DFT results

When SnSi5 (Imm2) (at 0.5 GPa) is calculated with MACE-MPA-0 (machine-learned potential), the lowest zone-center optical phonon frequency (negative if imaginary) is 105.0 cm⁻¹.

We ran DFT (PBE) on LiAlTi2O6 (Pmm2) (at 3 GPa) and found that its volume is 12.0 Å³ per atom.

When tetragonal GdCr4Si2 (P42/mnm, No. 136) is calculated with PBE+U, the maximum spin magnetic moment on a single atom is 6.910 μB.

When orthorhombic Re3B (Cmcm, No. 63) is calculated with DFT (PBEsol), the volume is 12.2 Å³ per atom. In the lab, it shows a volume of 12.21 Å³/atom (diffraction).

When hcp hafnium (P63/mmc, No. 194) is calculated with AM05, the volume is 21.6 Å³ per atom. Measurements on it find a volume of 22.38 Å³/atom (diffraction).

When monoclinic ordered Hf0.5Zr0.5O2 (P21/m, No. 11) (-0.5% [100] uniaxial strain) is calculated with DFT (PBEsol), the volume is 10.9 Å³ per atom.

When Co2NiSi6 (P-3m1) (at 12 GPa) is calculated with GFN1-xTB (tight binding), the volume is 13.0 Å³ per atom.

We ran WC on trigonal InSc2N3 (P-3m1, No. 164) (in the unit cell of YSc2N3) and found that its theoretical energy gap is 0.95 eV.

We ran DFT (PBEsol) on tetragonal Sr2CuCoO6 (P4/mmm, No. 123) (-1% [100] uniaxial strain) and found that its electronic density of states near the Fermi level (within about 0.2 eV) is 0.656 states/eV per atom, its spin polarisation near the Fermi level is -62.27 %, its maximum spin magnetic moment on a single atom is 1.846 μB, its elastic strain energy is 0.612 meV per atom and its uniaxial normal stress (compression negative) is -1.700 GPa.

We ran SevenNet-0+D3(BJ) (machine-learned potential) on orthorhombic ZnSnO2 (Imma, No. 74) and found that its lowest zone-center optical phonon frequency (negative if imaginary) is 42.68 cm⁻¹.

When orthorhombic ordered Sn0.125Si0.375Ge0.5 (Amm2, No. 38) is calculated with SevenNet-0 (machine-learned potential), the volume is 23.4 Å³ per atom.

We ran r2SCAN+rVV10 on corundum V2O3 (R-3c) (+2.4% uniaxial strain along [0001]) and found that its maximum spin magnetic moment on a single atom is 1.008 μB. In the lab, unstrained V2O3 (R-3c) shows an ordered moment of 1.2 μB (for V).

We ran DFT (PBEsol) on monoclinic YScIn4N6 (Cm, No. 8) (remark: doubtful) and found that its hole conductivity effective mass (directional harmonic mean) is 3.380 m₀.

When monoclinic ordered Cd0.5Zn0.5ClBr (Cm, No. 8) (under biaxial strain of +2% in the (100) plane) is calculated with DFT (LDA) (remark: doubtful), the hole conductivity effective mass (directional harmonic mean) is 1.387 m₀.

We ran PBE0 on trigonal GeSc4Te7 (P-3m1, No. 164) and found that its theoretical energy gap is 1.82 eV.

When hexagonal ordered InSe0.5S0.5 (P-6m2, No. 187) is calculated with r2SCAN+D4 (remark: doubtful), the mean electronic dielectric constant ε∞ is 6.535 and the zero-frequency electronic refractive index (directional average) is 2.556.

When orthorhombic HfNbSi4 (F222, No. 22) is calculated with PET-OMAD-S (machine-learned potential), the lowest zone-center optical phonon frequency (negative if imaginary) is 142.4 cm⁻¹.

We ran GW (G0W0@PBE) on tetragonal BaAl2TiO6 (P4/mmm, No. 123) and found that its theoretical energy gap is 1.29 eV.

When cementite (Fe3C) (Pnma) is calculated with LAK (remark: doubtful: it includes the strain energy of another functional's geometry), the ΔHf is 0.28 eV/atom. As measured, it has a formation enthalpy of 25.1 kJ/mol (298 K).

We ran AM05 on tetragonal LiLaV2O7 (I-4m2, No. 119) (remark: doubtful: the gap is so narrow that the bands may be inverted) and found that its me* is 0.41 m₀.

When hexagonal Nb3Te4 (P63/m, No. 176) (-3% [1-100] uniaxial strain) is calculated with SevenNet-0 (machine-learned potential), the volume is 26.1 Å³ per atom. Experimentally, unstrained Nb3Te4 (P63/m) has a volume of 25.69 Å³/atom (diffraction).

We ran DFT (r2SCAN) on rhombohedral KO3Br (R3m, No. 160) (remark: without LO-TO splitting) and found that its highest phonon wavenumber at q = 0 (without LO–TO splitting) is 792 cm⁻¹.

We ran DFT (PBE) on tetragonal Tb5FeSb9 (P4/n, No. 85) and found that its volume is 27.1 Å³ per atom.

We ran rev-vdW-DF2 on cubic lutetium dihydride (Fm-3m, No. 225) (in the unit cell of LaH2) and found that its bulk elastic modulus is 15 GPa.

We ran DFT (r2SCAN) on an atomically thin sheet of WRe2S3Se3 (remark: doubtful) and found that its EA is 4.30 eV.

When MgPbZnS3 (Imm2) (at 2 GPa) is calculated with PBE0@PBE, the theoretical energy gap is 1.85 eV.

We ran MACE-MPA-0 (machine-learned potential) on Ba2PbHfO6 (Fm-3m) and found that its volume is 15.6 Å³ per atom.

When an atomically thin sheet of Sn3Se4S2 (-1% in-plane uniaxial strain perpendicular to the shortest lattice vector) is calculated with DFT (PBE), the hole conductivity effective mass (directional harmonic mean) is 0.409 m₀, the elastic strain energy is 0.816 meV per atom and the uniaxial stress (tension positive) is -0.615 N/m.

When RbTlBi2O4 (C2) (+2% uniaxial strain along [100]) is calculated with r2SCAN+D3(BJ), the theoretical energy gap is 2.38 eV.

When cubic tantalum (Im-3m, No. 229) is calculated with DFT (PBEsol), the electronic density of states near the Fermi level (within about 0.2 eV) is 1.294 states/eV per atom and the average vF is 6.172 10⁵ m/s.

When trigonal ordered Sc0.25Ga0.5Al0.25N (P3m1, No. 156) (under 16 GPa) is calculated with PET-OMAD-S (machine-learned potential), the volume is 10.9 Å³ per atom.

We ran DFT (LDA) on trigonal TaBiI (P3m1, No. 156) and found that its electronic density of states near the Fermi level (within about 0.2 eV) is 0.748 states/eV per atom and its average vF is 3.889 10⁵ m/s.